Computed values

PBE predicts that Al(CN2)(NH2) (space group I212121) has a computed smallest direct band-gap energy E_g,dir of 3.58 eV.

PBE predicts that CsBaNbSe4 (space group P21/m) has a magnetic moment per atom of 0.00 Bohr magnetons per atom.

r2SCAN, quasi-harmonic to first order predicts that Mn2O2(SeO4) (space group C2) has a r²SCAN orientation-averaged coefficient of linear thermal expansion at 300 K of 9.8 10⁻⁶/K, a r²SCAN mean coefficient of linear thermal expansion (CLTE) between 300 and 1000 K of 11.0 10⁻⁶/K, a thermodynamic Gruneisen parameter γ_th at T = 300 K from the r2SCAN meta-GGA of 0.59 and a r2SCAN thermal pressure coefficient at 300 K of 1.54 MPa/K.

r2SCAN+rVV10 gives TlBa2TaO6 (space group Fm-3m) an enthalpy of formation of -2.75 eV atom⁻¹.

r²SCAN gives LuAcWO6 (space group P-6c2) a shear modulus of 44 GPa and a Young's modulus (Y) of 117 GPa.

HSE06 gives K2MnO2 (space group Immm) a computed smallest direct band-gap energy E_g,dir of 3.22 eV and a density ρ of 3.34 g/cm³.

PBE gives beryllium aluminium oxide (space group P-4) an enthalpy of formation of -2.79 eV atom⁻¹. Experimentally, BeAl2O4 (Pnma) has a formation enthalpy of -3.407 eV/atom (298 K, Kubaschewski's thermochemical tables).

PBE gives Eu2RhSi (space group Amm2) a magnetic moment per atom of 3.50 Bohr magnetons per atom.

r²SCAN gives LaP5 (space group P21/m) a V/N of 22.1 Å3/atom.

r2SCAN+U predicts that Ni3AsO6 (space group P1) has a maximum local magnetic moment of 1.68 μ_B, a J_s of 0.00 T and an energy by which FM order is favored over the best competing order of -2 meV per magnetic atom.

r²SCAN predicts that calcium magnesium silicide (space group Pnma) has an electronic part of the relative permittivity at the r²SCAN level of 15.83.

r2SCAN+rVV10 predicts that β-palladous chloride has a V/N of 22.8 Å3/atom. Experiment gives PdCl2 (Pnnm) a volume of 23.33 Å³/atom (diffraction).

r²SCAN gives TiWO4 (space group C2/m) an enthalpy of formation of -2.69 eV atom⁻¹.

r²SCAN predicts that aluminium thiophosphate (space group P222) has a computed band gap E_g of 2.95 eV.

r²SCAN gives Sr3Fe2RuO8 (space group P4/mmm) a density ρ of 5.66 g/cm³, a cohesive energy (E_coh) of 5.36 eV atom⁻¹ and a DOS at the Fermi level of 0.195 per eV per atom.

r²SCAN predicts that NaY(CN2)2 (space group C2/m) has a density ρ of 2.80 g/cm³ and a cohesive energy (E_coh) of 5.81 eV atom⁻¹.

DD-r2SCANH with spin-orbit coupling predicts that cotunnite-type plumbous bromide has a DD-r²SCANH direct–fundamental gap difference E_g,dir − E_g of 0.11 eV.

HSE06 gives ordered PdSe0.75S0.25 (space group P42/nmc) a computed band gap E_g of 0.31 eV.

PBEsol+DMFT on the frontier bands at 600 K, paramagnetic gives Cs2Cu3O4 (space group R-3m) (kelvin: 600) a PM-phase bandgap E_g with the frontier bands treated in DMFT of 3.4 eV, a persistent local magnetic moment along one axis in the paramagnetic state (frontier-band DMFT) of 1 μ_B and an instantaneous local magnetic moment along one axis from DMFT on the frontier bands of 1 μ_B.

r²SCAN predicts that Li2Mn3CuAs3 (space group Pmmn) has a magnetic moment per atom of 0.00 Bohr magnetons per atom.

PBE predicts that Y3Zr2Si3 (space group P63/mcm) has a density ρ of 5.00 g/cm³, an energy above the lowest-energy combination of other phases of 47 meV atom⁻¹, a cohesive energy (E_coh) of 5.56 eV atom⁻¹ and a DOS at the Fermi level of 0.96 per eV per atom.

r²SCAN gives TbAuBi (space group P63mc) a bulk modulus B_0 of 64 GPa.

r²SCAN gives ordered Cs0.25Rb0.25Na0.5H (space group P4mm) a density ρ of 2.58 g/cm³, an energy above the lowest-energy combination of other phases of 12 meV atom⁻¹ and a cohesive energy (E_coh) of 1.88 eV atom⁻¹.

PBE predicts that BaCaDy2Se4S (space group Cmcm) (remark: 4f moments left out) has a magnetic moment per atom of 0.00 Bohr magnetons per atom.